Calculated properties

We ran r2SCAN on barium zinc oxide (BaZnO2) [R-3m] (3 GPa) and found that its calculated direct gap E_g,dir is 3.595 eV. When Rb2BeO2 [Ibam] is calculated with BEEF-vdW (remark: without LO-TO splitting), the highest phonon wavenumber at q = 0 (without LO–TO splitting) is 741 1/cm. When MgSc2Hf [P4/mmm] is calculated with HSE06, the formation energy per atom is -0.04 eV/atom. When Pb2GeSn [P3m1] ((0001) in-plane biaxial strain of -2.4%) is calculated with PET-OMat-S (machine-learned potential), the total energy per atom referenced to zero strain is 8.595 meV atom⁻¹ and the mean in-plane normal stress in the tension-positive convention is -1.583 GPa. We ran PBEsol on V3Mo2 [I4/mmm] and found that its volume is 13.8 Å³ per atom. When Fe2Sb2O7 [C2/m] is calculated with PBEsol+SOC (remark: not the ground state), the total magnetic moment per atom is 0.75 μB/atom. When Ti4C3N [Pm-3m] is calculated with LDA, the formation energy per atom is -1.29 eV/atom. Experimentally, Sc2S3 (Fddd) has a band gap of 2.8 eV. We ran evGW0@r2SCAN on scandium sesquisulfide (Sc2S3) [Pbcn] and found that its calculated direct gap E_g,dir is 3.063 eV. Measurements on Sn (alpha (diamond cubic), Fd-3m) find a highest zone-centre phonon of 196.7 cm⁻¹ (film, 300 K, Raman mapping). When α-Sn [Fd-3m] is calculated with PBEsol (remark: without LO-TO splitting), the highest phonon wavenumber at q = 0 (without LO–TO splitting) is 181 1/cm. We ran r2SCAN+D3(BJ) on tetradymite-type Bi2Te2Se [R-3m] and found that its volume is 32.9 Å³ per atom. When KMg2Cd2As3 [R-3m] is calculated with LDA, the volume is 24.3 Å³ per atom. When CoRh [Amm2] (fixed FeCo cell) is calculated with AM05, the calculated band gap E_g is 0.00 eV. We ran PBEsol on Ba4Ge2SeS7 [P1] and found that its B_0 is 31 GPa. Experiment gives unstrained KLuS2 (R-3m) a highest zone-centre phonon of 287 cm⁻¹ (single crystal, 300 K, Raman). When potassium lutetium sulfide (KLuS2) [R-3m] (fixed KInS2 cell) is calculated with PBEsol (remark: without LO-TO splitting), the highest phonon wavenumber at q = 0 (without LO–TO splitting) is 287 1/cm. We ran PBEsol on Ruddlesden-Popper K3Zn2F7 ((100) in-plane biaxial strain of +2.4%) (remark: without LO-TO splitting) and found that its highest phonon wavenumber at q = 0 (without LO–TO splitting) is 443 1/cm. When MgTiPt6 [P4/mmm] is calculated with r2SCAN, the density of electronic states g(E) within roughly 0.2 eV on either side of the Fermi level is 0.613 states/eV per atom. We ran LDA on Ba3ZrSn2O9 [P-3m1] and found that its calculated direct gap E_g,dir is 2.899 eV. We ran DD-RSH-CAM+SOC on Cd3Mg2S4Se [R3m] and found that its calculated band gap E_g is 2.57 eV. We ran PET-OMAD-S (machine-learned potential) on Sc3ZnIn3Si2 [P-62m] and found that its volume is 19.2 Å³ per atom. When Ti3C2N [P-3m1] (uniaxially strained by +0.8% along [1-100]) is calculated with mBEEF, the density of electronic states g(E) within roughly 0.2 eV on either side of the Fermi level is 0.218 states/eV per atom. We ran HSE06 on Hf3CN2 [Immm] (remark: doubtful: it includes the strain energy of another functional's geometry) and found that its formation energy per atom is -1.60 eV/atom. When Ba2Ag2Se3 [C2/m] is calculated with r2SCAN+D3(BJ)-ATM, the calculated band gap E_g is 1.57 eV. When SrThBr6 [R-3] ((0001) in-plane biaxial strain of +2%) is calculated with r2SCAN, the total energy per atom referenced to zero strain is 1.425 meV atom⁻¹ and the mean in-plane normal stress in the tension-positive convention is 0.278 GPa. When AgInSTe [I212121] is calculated with evGW0@r2SCAN, the calculated direct gap E_g,dir is 1.004 eV. We ran r2SCAN+D3(BJ)-ATM on MgZn4Se5 [I-4] (remark: without LO-TO splitting) and found that its highest phonon wavenumber at q = 0 (without LO–TO splitting) is 296 1/cm. As measured, unstrained Ta2Co (I4/mcm) has a volume of 15.49 Å³/atom (diffraction). We ran r2SCAN on Ta2Co [I4/mcm] ((110) in-plane biaxial strain of +2%) and found that its volume is 15.6 Å³ per atom. Measurements on unstrained SnS (orthorhombic, Pnma) find a smallest direct gap of 1.3 eV (bulk). When α-tin(II) sulfide (uniaxially strained by +1% along [001]) is calculated with optPBE-vdW, the calculated direct gap E_g,dir is 1.270 eV. We ran r2SCAN on Ti2VC3 [P-3m1] and found that its mass density is 5.223 g/cc, its ⟨d_NN⟩ is 2.122 Å, its lattice parameter a is 3.012 Å, its unit-cell edge length c is 7.392 Å and its mean Ti-site bond distance (CN = 6) is 2.148 Å. We ran PBEsol on TiNbMoCu5 [P4/mmm] and found that its density of electronic states g(E) within roughly 0.2 eV on either side of the Fermi level is 0.850 states/eV per atom, its modulus of rigidity (Hill average) is 62.74 GPa, its E_VRH is 168.7 GPa, its elastic constant C11 is 229.5 GPa, its elastic constant C12 is 162.9 GPa and its elastic constant C13 is 154.2 GPa. We ran PBEsol on LaY4 [I4/m] and found that its lowest optical phonon frequency at Γ (imaginary shown as negative) is 72.19 1/cm, its phonon-limited in-plane resistivity ρ_ab at room temperature is 99.52 micro-ohm cm, its c-axis electron-phonon resistivity at room temperature is 59.49 micro-ohm cm, its λ_ep is 0.717 and its conduction-electron mean free path at room temperature is 1.848 nm. Experiment gives unstrained Ga2SeTe2 (defect zincblende, vacancies without long-range order, F-43m) a band gap of 1.27 eV (optical transmission and reflectance). We ran PBEsol on Ga2SeTe2 [Cc] ((010) in-plane biaxial strain of -1.5%) and found that its calculated band gap E_g is 0.82 eV. When SrCaSn3O8 [Cm] is calculated with LDA, the volume is 14.0 Å³ per atom.